Fe2Ge2LaSi4Y (Amm2) / SevenNet-l3i5 (machine-learned potential) (remark: without LO-TO splitting) / highest phonon wavenumber at q = 0 (without LO–TO splitting): 441 cm^-1
Al3As6InSc2 (Pm) / PET-OMat-S (machine-learned potential) (remark: without LO-TO splitting) / highest phonon wavenumber at q = 0 (without LO–TO splitting): 261 cm^-1
Hf2GaN (P63/mmc) / PET-OMat-S (machine-learned potential) (remark: without LO-TO splitting) / highest phonon wavenumber at q = 0 (without LO–TO splitting): 532 cm^-1
MgZn3Se3Te (Amm2), -3% biaxial strain in the (001) plane / GGA-PBEsol (remark: without LO-TO splitting) / highest phonon wavenumber at q = 0 (without LO–TO splitting): 303 cm^-1
Al2AsBi3Ga2 (P3m1) / PET-OMat-S (machine-learned potential) (remark: without LO-TO splitting) / highest phonon wavenumber at q = 0 (without LO–TO splitting): 286 cm^-1
MgZn2O3 (I4/mmm), at 4.5 GPa / GGA-PBEsol (remark: without LO-TO splitting) / highest phonon wavenumber at q = 0 (without LO–TO splitting): 529 cm^-1
BiLiRb2 (Cmcm) / GGA-PBEsol (remark: without LO-TO splitting) / highest phonon wavenumber at q = 0 (without LO–TO splitting): 407 cm^-1
GaLaSe2 (P21), +3% (001) biaxial strain, out-of-plane dimension fixed / r2SCAN meta-GGA (remark: without LO-TO splitting) / highest phonon wavenumber at q = 0 (without LO–TO splitting): 212 cm^-1
manganese aluminum boride MAB phase, -2% axial strain in the [100] direction / GGA-PBEsol (remark: without LO-TO splitting) / highest phonon wavenumber at q = 0 (without LO–TO splitting): 943 cm^-1
zinc-blende BP (F-43m), -1% uniaxial strain along [110] / GGA-PBEsol (remark: without LO-TO splitting) / highest phonon wavenumber at q = 0 (without LO–TO splitting): 821 cm^-1 [experimental value: unstrained BP (zinc blende, F-43m): highest zone-centre phonon = 794 cm⁻¹ (300 K, Raman scattering)]
AuCo2In (P4/mmm) / GGA-PBEsol (remark: without LO-TO splitting) / highest phonon wavenumber at q = 0 (without LO–TO splitting): 239 cm^-1
AgHf2Mo (Fm-3m) / PET-OMAD-S (machine-learned potential) (remark: without LO-TO splitting) / highest phonon wavenumber at q = 0 (without LO–TO splitting): 167 cm^-1
CuHfMnRh (F-43m) / GGA-PBEsol (remark: without LO-TO splitting) / highest phonon wavenumber at q = 0 (without LO–TO splitting): 193 cm^-1
C5N4 (R3c), at 1 GPa / rVV10 (remark: without LO-TO splitting) / highest phonon wavenumber at q = 0 (without LO–TO splitting): 2290 cm^-1
Br6Na2Th (P-31m) / BEEF-vdW (remark: without LO-TO splitting) / highest phonon wavenumber at q = 0 (without LO–TO splitting): 226 cm^-1
AgTi2 (I4/mmm), -1.5% axial strain in the [001] direction / HSE12s (remark: without LO-TO splitting) / highest phonon wavenumber at q = 0 (without LO–TO splitting): 317 cm^-1